DFT results

HgIn2O4 in Fd-3m; DFT-PBEsol; Poisson's ratio (Voigt–Reuss–Hill average) 0.371; aggregate compressional wave velocity V<sub>P</sub> 4.775 km/s; polycrystalline shear wave velocity 2.165 km/s; elastic Debye temperature θ<sub>D</sub> 300.2 K
Pb<sub>6</sub>MoW<sub>3</sub>O<sub>18</sub> in R3, no. 146, cell parameters taken from Ba<sub>6</sub>MoW<sub>3</sub>O<sub>18</sub>; HSE06+BSE; binding energy of the lowest Q = 0 exciton 0.830 eV; lowest bright exciton energy 3.155 eV; refractive index at 589 nm including excitonic effects 2.505
SnGe<sub>4</sub>Se<sub>3</sub>Te<sub>2</sub> in I4mm, no. 107; MACE-MPA-0 (machine-learned potential) (remark: without LO-TO splitting); ω<sub>max</sub>(Γ) 195 1/cm
YGaB<sub>2</sub>O<sub>6</sub> in R-3, no. 148; AM05; theoretical band gap 5.0 eV
HfWTi<sub>3</sub>C<sub>5</sub> in R3m, no. 160; mBEEF; theoretical band gap 0.0 eV
Mn2Al3Ga3 in C222, +2.4% biaxial strain in the (001) plane; DFT-HSE06; magnetization M 0.9 μB per atom
Sr<sub>2</sub>Sc<sub>2</sub>O<sub>5</sub> in P4/mmm, no. 123, ε<sub>biax</sub> = -2.25% in the (100) plane; DFT-r2SCAN; volume per atom 14 A^3/atom
NaAlO<sub>2</sub> in P6<sub>3</sub>/mmc, no. 194, cell parameters taken from AgAlO<sub>2</sub>; DFT-HSE06; theoretical E<sub>g</sub>^dir 3.208 eV; harmonic average of the effective mass of holes over crystal directions 1.121 m₀
Au<sub>3</sub>Ge in Pmmn, no. 59; DFT-r2SCAN; theoretical band gap 0.0 eV
HfZrSbAs in P3m1; DFT-PBEsol; ΔH<sub>f</sub> -1.0 eV/atom
CaRuCuSi<sub>2</sub> in C2, no. 5; AM05 (remark: doubtful: it includes the strain energy of another functional's geometry); ΔH<sub>f</sub> -0.6 eV/atom
gamma-SeO<sub>2</sub>, ε<sub>biax</sub> = -2% in the (001) plane; rev-vdW-DF2; volume per atom 14 A^3/atom [lab value: unstrained SeO2 (P42/mbc): volume = 14.75 Å³/atom (286 K, diffraction)]
Ge10Sn3SiC2 in Cm; GFN1-xTB (tight binding); volume per atom 22 A^3/atom
In4AlP4Sb in Imm2, at 2 GPa; DFT-HSE06; theoretical E<sub>g</sub>^dir 1.175 eV; median optical transition energy E<sub>med</sub> 4.759 eV
ZrTe5 in Cmcm, +0.75% uniaxial strain along [001]; DFT (LDA); volume per atom 32 A^3/atom
Co<sub>2</sub>Pt<sub>2</sub>Ni<sub>7</sub> in C2/m, no. 12; PBEsol+DMFT; highest long-lived on-site d-electron moment in the paramagnetic (PM) phase 1.265 Bohr magnetons; max. d-shell μ<sub>inst</sub> 1.760 Bohr magnetons; quasiparticle mass renormalization 2.505